A two-dimensional structure of Mo1 O8 V2 [Cm] (2 layers thick) was studied in rVV10, where its calculated lowest direct band-gap energy E_dir equals 1.126 eV.
ordered Ga0.5Al0.5As(11-20) [R3m] (10.0 Å thick film) was studied in PBEsol, where its valence band maximum below the vacuum level equals 5.13 eV.
Within optB88-vdW, ordered In0.75Ga0.25Bi(001) [I-42m] (9.8 Å thick film) (remark: doubtful) is found to have a N(E) within ~0.2 eV of EF of 0.188 states/eV per atom.
A sheet of CrGaS2Br2 [Pmm2] (2 layers) was studied in LDA, where its magnetic moment equals 0.50 μ_B/atom.
Within PBE, Al1 O4 Ta1 [C2/m] is found to have a calculated band gap of 4.08 eV.
Within PBE0@PBE, a two-dimensional structure of Br1 N1 Sn2 [Pmn21] (2 layers thick) is found to have an E_vac − E_CBM of 4.51 eV.
Within r2SCAN+D3(BJ), Ca1 I1 Sb1 Sr1(110) [P4/mmm] (13.2 Å thick film) is found to have an E_surf of 0.36 J m⁻².
C1 Hf1 N2 Ti2(10-10) [P-3m1] (10.7 Å thick film) was studied in PBEsol, where its E_surf equals 3.21 J m⁻².
Within PBEsol, Mo2 W1(010) [Cmmm] (13.3 Å thick film) is found to have a calculated band gap of 0.00 eV.
Within PBE, Al1 Co1(010) [C2/m] (7.7 Å thick film) is found to have an average nearest-neighbor distance of 2.440 angstrom, a film thickness measured between the outermost atomic centers of 5.990 angstrom and a smallest interatomic separation of 2.421 angstrom.
A two-dimensional structure of Mo1 S6 W2 [Cm] (2 layers thick) was studied in SevenNet-0+D3(BJ) (machine-learned potential), where its cleavage energy equals 0.54 J m⁻².
Sn incorporated on the Zr sublattice (SnZr) (site 1 of 2) in ordered Hf0.2Zr0.8N [R-3m] (doped with 8.33% tin) was studied in PBE, where its N(E) within ~0.4 eV of EF equals 0.302 states/eV per atom.
alpha-GeTe was studied in r2SCAN, where its unit cell dimension a equals 4.187 angstrom and its unit-cell edge length c equals 11.07 angstrom. In the lab, GeTe (R3m) shows a = 4.16, c = 10.677 Å (powder XRD).
Ga1 In1 O3(10-11) [R-3] (8.6 Å thick film) was studied in PBEsol, where its E_vac − E_CBM equals 5.22 eV.
Within PBE, Nb substituting for Ti (next to 4 Ge and 6 Si) in TiSiGe [F222] (8.33% Nb) is found to have a unit cell dimension a of 4.939 angstrom, a lattice constant b of 8.464 angstrom, a unit-cell edge length c of 8.713 angstrom, a doped-site bond distance d_avg, averaged over the 10 nearest neighbours of 2.759 angstrom and a relative variation of the volume per atom of 0.214 %.
Within r2SCAN, the (100) surface of RbHg2 [Imma] (10.6 Å film) is found to have a calculated band gap of 0.00 eV.